First-principles data

At the PBEsol level, Au₃CuSn₄ (P2/m) shows an average volume per atom of 21.5 Å³ per atom.

At the SevenNet-0 (machine-learned potential) level, Y4As3F3 (P2/m) shows an average volume per atom of 23.6 Å³ per atom.

According to PET-OMAD-S (machine-learned potential), ZrTi3Si4 (Pmmm) has a G_H of 41.00 GPa, a modulus of elasticity (Hill average) of 111.0 GPa, a polycrystalline Poisson's ratio ν (Hill average) of 0.354, a polycrystalline longitudinal sound velocity of 6.140 km s⁻¹, a speed of sound (shear waves, polycrystal) of 2.919 km s⁻¹ and a θ_D from elastic constants of 396.6 K.

At the PET-OMat-S (machine-learned potential) level, Hf2Cd (I4/mmm) shows a formation energy per atom of -0.09 eV/atom.

At the GFN1-xTB (tight binding) level, WZ GaAs shows a stiffness matrix element C44 of 20.32 GPa, a polycrystalline Poisson's ratio ν (Hill average) of 0.279, an empirical-model Hv of 4.146 GPa, a polycrystalline longitudinal sound velocity of 4.240 km s⁻¹, a speed of sound (shear waves, polycrystal) of 2.346 km s⁻¹ and a θ_D from elastic constants of 269.5 K. When GaAs (F-43m) is measured, the longitudinal speed of sound is 5.15 km/s (acoustic velocity for backward Brillouin scattering) and the transverse speed of sound is 3.35 km/s (single crystal, 300 K, piezoelectrically active shear mode). When GaAs (cubic, F-43m) is measured, the Knoop hardness is 750 kgf/mm² (298 K). When GaAs (phase not stated) is measured, the Debye temperature is 359 K (150 K, calorimetric). When GaAs (sphalerite, F-43m) is measured, the Poisson's ratio is 0.29.

At the LDA (VWN) level, LiAs (P4/mmm) shows an electronic density of states near the Fermi level (within about 0.2 eV) of 0.260 states/eV per atom.

According to LDA, NaK₃S₂ (Fd3̄m) (cell parameters taken from NaAg₃S₂) (remark: doubtful) has a static relative permittivity of 7.7.

According to LDA, Pb₂TiZrO₆ (Pmm2) has a theoretical density of 8.236 g/cm3, a nearest-neighbor distance averaged over all atoms of 2.016 Å, a lattice constant a of 3.963 Å, a unit-cell parameter b of 7.862 Å, a unit-cell edge length c of 4.203 Å and a mean Zr-site bond distance (CN = 6) of 2.067 Å.

At the SevenNet-l3i5 (machine-learned potential) level, W₂MoGeSi₅ (Cm) (uniaxially strained by -3% along [010]) shows an E(ε) − E(0) of 12.35 meV per atom and an axial stress under uniaxial loading (tensile positive) of -9.596 GPa.

According to PBEsol, Cs₂HfF₆ (Fm3̄m) (at a pressure of 5 GPa) has a static relative permittivity of 5.5.

At the HSE06@PBE level, In8Te3Se3S2 (P3m1) (-2.4% uniaxial strain along [1-100]) shows a calculated direct band gap of 0.738 eV.

At the PBEsol level, CsCl-type CoSi (Pm3̄m) shows a net magnetic moment μ of 0.24 μB/atom.

At the LDA level, MnFe (P4/nmm) shows an electronic density of states near the Fermi level (within about 0.2 eV) of 1.450 states/eV per atom, a mean Fermi velocity ⟨v_F⟩ of 1.928 10⁵ m/s, a spin polarization near E_F of 41.97 % and a maximum local spin moment of 2.050 μB.

According to PBE0@PBE, a two-dimensional crystal of InS (under an in-plane biaxial strain of -1.5%) has a calculated band gap E_g of 3.73 eV.

At the PBE level, RuCoNi₂Si₈ (P2/m) (at a pressure of 5 GPa) shows a maximum distance from Co to its first-shell neighbors of 2.316 Å and a (V − V_0)/V_0 of -3.087 %.

According to r²SCAN+rVV10, CdZn₅O₆ (P3m1) has a calculated direct band gap of 0.547 eV.

According to MACE-MPA-0 (machine-learned potential), Ba2PbZr3O9 (P4/mmm) has a bulk modulus of 154 GPa.

According to PBEsol, TiO₂ (P1) has an average volume per atom of 24.7 Å³ per atom. Measurements on TiO2 (P42/mnm) find a volume of 10.38 Å³/atom (diffraction).

According to PBE, V4Ni2C (Fd-3m) has a lattice constant a of 10.91 Å.

At the PBEsol level, Fe5Ni3 (C2) (-3% uniaxial strain along [010]) shows an average volume per atom of 10.8 Å³ per atom.

According to PBE, La2PbHfO6 (R-3) (at 8 GPa) has a lattice constant a of 6.108 Å, a unit-cell edge length c of 14.19 Å, a theoretical density of 8.255 g/cm3, a nearest-neighbor distance averaged over all atoms of 2.156 Å, a minimum first-shell distance around Pb of 2.470 Å and a maximum distance from Pb to its first-shell neighbors of 2.470 Å.

At the vdW-DF-cx level, Sc₂Bi₂AsCl (P3m1) shows an electronic density of states near the Fermi level (within about 0.4 eV) of 0.711 states/eV per atom.

At the PBEsol level, WMoO₆ (P2₁) (remark: doubtful) shows a hole effective mass (harmonic mean over directions) of 1.680 m_e.

According to PBEsol, Ni₃Sn (Fm3̄m) has an electronic density of states near the Fermi level (within about 0.2 eV) of 0.681 states/eV per atom and a mean Fermi velocity ⟨v_F⟩ of 4.797 10⁵ m/s.

According to PBE+D3(BJ), Al₄Te₂SeS (P3m1) has a CBM effective mass of 0.43 m_e.

At the SevenNet-l3i5 (machine-learned potential) level, Y₂O₃ (Pccn) shows an average volume per atom of 15.1 Å³ per atom. In experiments on Y2O3 (Ia-3), the volume is 14.87 Å³/atom (diffraction).

At the PBEsol level, HfPtSi (F4̄3m) shows a calculated band gap E_g of 1.25 eV.

According to PBE, calcite-type VBO₃ (R3̄c) (spins antiparallel between neighbouring (0001) planes) has a lattice constant a of 4.654 Å, a unit-cell edge length c of 14.73 Å, a theoretical density of 3.958 g/cm3 and a nearest-neighbor distance averaged over all atoms of 1.520 Å. When VBO3 (R-3c) is measured, a = 4.573, c = 14.32 Å (diffraction).

At the PET-OMAD-S (machine-learned potential) level, GeSi₃ (P4̄m2) (cell parameters taken from SnSi₃) (remark: without LO-TO splitting) shows an ω_max(Γ) of 421 cm-1. Measurements on Si0.75Ge0.25 (diamond-type random alloy, Fd-3m) find a highest zone-centre phonon of 502 cm⁻¹ (film, 300 K, Raman scattering).

According to HSE06, 24R-SiC (R3m) has a calculated band gap E_g of 2.63 eV. In experiments on it, the band gap is 2.73 eV (24R, indirect, exciton energy gap, free-exciton binding energy not added, low temperature, optical absorption and luminescence).

According to SevenNet-l3i5 (machine-learned potential), PbRuO₃ (I4/mcm) has an average volume per atom of 12.8 Å³ per atom.

At the PBEsol level, Au2PtSn (Fm-3m) shows an average volume per atom of 17.7 Å³ per atom.